Crystal, Space group, Case, Theory, Remark, Result, expt.
GaAl3P2Bi2, R3m, "+1.5% biaxial strain in the (0001) plane, other dimensions held", r²SCAN, -, theoretical band gap Eg 0.0 eV, -
Ga2CdSiO6, R3, -, r²SCAN, -, effective mass of electrons 0.27 mₑ, -
In3GaSe4, R3m, -1.5% biaxial strain in the (0001) plane, HSE06+D3(BJ), -, theoretical minimum direct band gap 1.437 eV; strain energy per atom 3.799 meV per atom; avg. in-plane stress (+ = tension) -1.539 GPa, -
PdGeTe, F-43m, -, HSE, -, mean atomic volume 22 Å^3/atom, -
cinnabar-type mercury(II) selenide, -, -, r2SCAN+D3(BJ)-ATM, -, mean atomic volume 27 Å^3/atom, HgSe (F-43m): volume = 28.07 Å³/atom (diffraction)
Ba4Po3Te, Pm-3m, -, HSE, -, vL (polycrystal) 2.890 km/s; transverse elastic wave velocity in the polycrystal 1.655 km/s; Debye characteristic temperature from elastic data 153.2 K, -
Al2La2Se3S, Pm, -, GGA-PBEsol, -, static dielectric constant ε0 29, -
SiN2, Pa-3, "+1.5% uniaxial strain along [110], other dimensions held", GGA-PBEsol, without LO-TO splitting, highest-frequency Γ mode without LO–TO splitting 1014 cm⁻¹, -